Calculated properties

Q: What does r2SCAN give for ordered Mg0.25Cd0.75S (space group C2/m)?
A: The volume is 20 Å³/atom.

Q: What does HSE06 give for NiAu2Cu (space group Pmmm)?
A: The volume is 14 Å³/atom.

Task: estimate the revPBE0 result for ordered AlP0.5Sb0.5 (space group P3m1).
Answer: calculated smallest direct gap 1.656 eV

Q: What does r2SCAN give for PbMg3SeTe3 (space group P3m1)?
A: The volume is 35 Å³/atom.

As measured, La2Zr2O7 (pyrochlore, Fd-3m) has a density of 6.07 g/cm³ (single crystal, X-ray density, X-ray diffraction).
Q: What does r2SCAN give for La2Zr2O7 (space group C2/m)?
A: The density is 4.745 g/cm³, the mean distance to the nearest neighbour is 2.059 Å, the lattice constant a is 7.188 Å, the lattice constant b is 10.03 Å, the lattice constant c is 5.651 Å and the β of the conventional cell is 100.5 °.

Q: What does PET-OMat-S (machine-learned potential) give for FeAl2 (space group Fmmm)?
A: The highest zone-centre vibration of the computed cell is 404.6 cm⁻¹.

Task: estimate the r2SCAN result for SrGeTe2 (space group R-3m).
Answer: volume 32 Å³/atom

Q: What does r2SCAN+D3(BJ) give for BaO3 (space group Aea2) (at 2.5 GPa)?
A: The volume is 16 Å³/atom.

Task: estimate the HSE06 result for MgCuO2 (space group Cmme) (+1.5% strain applied along the [010] axis).
Answer: lowest optical phonon at the zone centre (negative if imaginary) -239.8 cm⁻¹

Q: What does HSE06 give for IrNiCu (space group I4mm) (at 5 gigapascals) (remark: without LO-TO splitting)?
A: The top optical phonon is 274 cm-1.

Task: estimate the PBEsol result for In2GaSb3 (space group P3m1).
Answer: volume 33 Å³/atom

Q: What does PET-OMat-S (machine-learned potential) give for TiMoNiAl (space group F-43m) (remark: without LO-TO splitting)?
A: The top optical phonon is 307 cm-1.

Q: What does r2SCAN give for Rb2LuSbTe4 (space group P2/m)?
A: The mean distance from the Lu site to its 6 nearest neighbours is 3.062 Å.

Task: estimate the HSE06 result for Cu2GaBTe4 (space group I-4) (-1% strain applied along the [100] axis).
Answer: calculated smallest direct gap 1.849 eV

Q: What does r2SCAN+D3(BJ) give for Te4SbAs3I4 (space group Cm)?
A: The mean electron mass is 0.27 m_e.

Task: estimate the r2SCAN+D4 result for SrMg2TeO6 (space group R-3) (at 10 GPa).
Answer: volume 12 Å³/atom

Task: estimate the PBEsol result for Pb2Ge3SeTe4 (space group Imm2).
Answer: calculated smallest direct gap 0.349 eV

Task: estimate the r2SCAN result for Ba3MoO6 (space group C2/m) (biaxially strained by -1% in the (010) plane).
Answer: energy relative to the unstrained cell 1.794 meV/atom and mean in-plane stress, positive in tension -1.727 GPa

When Al5C3N (alloy, P63/mmc) is measured, the band gap is 2.2 eV.
Q: What does r2SCAN+D3(BJ)-ATM give for Al5C3N (space group P63mc)?
A: The calculated band gap is 1.2 eV.

Q: What does LDA give for MgTiRhTl (space group F-43m)?
A: The calculated smallest direct gap is 1.103 eV.

Q: What does mBEEF give for Ba3Sr (space group Pmm2)?
A: The energy of formation is 0.0 eV/atom.

Task: estimate the PBEsol result for Au5Ni (space group P4/mmm).
Answer: energy of formation 0.0 eV/atom

Q: What does r2SCAN give for CrSnO4 (space group P213) (with the lattice vectors of WSnO4) (remark: without LO-TO splitting)?
A: The top optical phonon is 924 cm-1.

Task: estimate the PBEsol result for AcLuSe3 (space group Cmcm) (remark: doubtful).
Answer: mean electronic relative permittivity 8.313 and long-wavelength refractive index (mean over directions) 2.883

Task: estimate the PET-OMAD-S (machine-learned potential) result for In5AlSb5As (space group P3m1).
Answer: elastic constant C44 19.88 GPa, Poisson's ratio (Hill average) 0.287, Vickers hardness (empirical estimate) 3.425 GPa, longitudinal speed of sound in a polycrystal 3.728 km/s, transverse speed of sound in a polycrystal 2.038 km/s and elastic Debye temperature 211.9 K

Q: What does HISS+SOC give for Pt2SnSiS2 (space group P21)?
A: The calculated band gap is 1.6 eV.

Q: What does r2SCAN give for Sr2Hf3S8 (space group C2/m) (remark: without LO-TO splitting)?
A: The top optical phonon is 359 cm-1.

Experiment gives CdGeP2 (I-42d) a formation enthalpy of -97.2 kJ/mol.
Task: estimate the r2SCAN result for chalcopyrite CdGeP2.
Answer: energy of formation -0.2 eV/atom

Q: What does r2SCAN give for Fr2AgScBr2Cl4 (space group I4/mmm)?
A: The lattice constant a is 7.535 Å, the lattice constant c is 10.90 Å, the density is 4.833 g/cm³ and the mean distance to the nearest neighbour is 2.814 Å.

Q: What does PBEsol give for MoSe3 (space group Im-3)?
A: The volume is 21 Å³/atom.

Task: estimate the PBEsol result for SrBe2N2 (space group I4/mcm).
Answer: calculated band gap 1.9 eV

Q: What does MACE-MPA-0 (machine-learned potential) give for Ag2AuCu (space group P4/mmm)?
A: The lowest optical phonon at the zone centre (negative if imaginary) is 62.38 cm⁻¹.